First-principles data

hybrid DFT (HSE06) run on Pb2CrWO6 (Fm-3m, #225), under uniaxial strain of -0.8% in the [110] direction finished: calculated band-gap energy = 0.00 eV
MACE-MPA-0 (machine-learned potential) run on Rb2Ga2As2O (C2/m) finished: formation energy from the elements = -0.87 eV/atom
rVV10 run on Hf3Nb2Se9Te (P3m1) finished: formation energy from the elements = -1.02 eV/atom
DFT-PBEsol run on TiGa7 (Fm-3m, #225), +0.5% (001) biaxial strain finished: N(E) within ~0.2 eV of EF = 0.531 states/eV per atom, E_strained − E_unstrained = 0.298 meV per atom, ⟨σ∥⟩ (tension positive) = 0.612 GPa
rVV10 run on C28H22O2S4 (P21/c, #14), external pressure of 1 GPa (remark: doubtful: two programs disagree under rVV10) finished: average electron effective mass = 2.23 m_0
BLYP run on Hf4GaO8 (F-43m, #216), -0.5% (001) biaxial strain finished: N(E) within ~0.4 eV of EF = 0.232 states/eV per atom
rMS-RPBEl run on Zr2IrRu3 (R-3m, #166), +1.5% equibiaxial strain in (0001), other strain components zero (remark: doubtful: the average over energy may be far from the value at the Fermi level itself, and can even change the other way) finished: N(E) within ~0.2 eV of EF = 1.159 states/eV per atom
DFT (r2SCAN) run on HgSn3TeSe3 (Amm2, #38) finished: density = 6.885 g/cm³, average nearest-neighbor distance ⟨dNN⟩ = 2.892 angstrom, a-axis length = 4.213 angstrom, unit-cell edge length b = 12.47 angstrom, c-axis length = 8.455 angstrom, avg. NN distance at the Hg site (6 neighbors) = 3.065 angstrom
hybrid DFT (HSE06) run on In5AlP4Sb2 (Pm) finished: calculated minimum direct band gap = 0.406 eV
optB88-vdW run on NbSnS4 (P2/m, #10) finished: mean atomic volume = 22.4 Å³/atom
hybrid DFT (HSE06) run on AGS (P3m1, #156) finished: elastic tensor component C33 = 175.6 GPa, elastic tensor component C44 = 17.17 GPa, ν_VRH = 0.404, aggregate compressional wave velocity VP = 4.353 km/s, S-wave velocity of the polycrystalline material = 1.744 km/s, Debye temperature from elastic constants = 220.6 K [experiment: AgGaS2 (I-42d): Poisson's ratio 0.37, Debye temperature 255 K]
DFT-PBEsol run on CoCu3Sn4 (P-3m1) finished: N(E) within ~0.2 eV of EF = 0.418 states/eV per atom, modulus of rigidity (Hill average) = 42.01 GPa, modulus of elasticity (Hill average) = 111.1 GPa, elastic tensor component C11 = 143.2 GPa, elastic tensor component C12 = 92.73 GPa, elastic tensor component C13 = 75.45 GPa
DFT (r2SCAN) run on AgAuBi8 (C222, #21), fixed AgAuSn8 cell finished: calculated band-gap energy = 0.00 eV
DFT (LDA) run on TlGaSTe (P3m1, #156) finished: mean atomic volume = 27.6 Å³/atom
PBEsol+DMFT run on VCo4Ga3 (I4/mmm, #139) finished: largest local d moment surviving at long times in the paramagnet = 0.380 μ_B, maximum equal-time d-shell moment = 1.783 μ_B, mass enhancement m*/m = 1.692
PET-OMat-S (machine-learned potential) run on copper(I) tetracyanoborate (P-43m, #215), +1% (110) biaxial strain finished: mean atomic volume = 16.1 Å³/atom
PET-OMat-S (machine-learned potential) run on Sr3Ca3Ge10 (C2) (remark: without LO-TO splitting) finished: highest optical phonon frequency at Γ = 221 1/cm
DFT (r2SCAN) run on InHfZr2N4 (P2/m, #10) finished: bulk modulus K = 240 GPa
DFT (LDA) run on Pd5Co2Sn (I4/mmm) finished: net spin moment = 0.55 Bohr magnetons per atom
DFT (LDA) run on wurtzite cadmium(II) telluride (P63mc, #186) finished: lowest optical phonon frequency at Γ (imaginary shown as negative) = 25.53 1/cm
r²SCAN+SOC run on Zr3Ir2RhIn3 (P-62m, #189) finished: formation energy from the elements = -0.76 eV/atom
DFT (LDA) run on Mg2ZnO3 (I4/mmm, #139) finished: directional harmonic mean hole mass ⟨1/mh*⟩⁻¹ = 0.799 m_0
DFT (r2SCAN) run on Ba2TiNbO6 (P4/mmm, #123) finished: density = 6.382 g/cm³, average nearest-neighbor distance ⟨dNN⟩ = 2.193 angstrom, a-axis length = 5.726 angstrom, c-axis length = 4.058 angstrom, avg. NN distance at the Ti site (6 neighbors) = 2.027 angstrom
DFT (r2SCAN) run on SrCa2Cr3Ni3P6 (F222) finished: mean atomic volume = 16.4 Å³/atom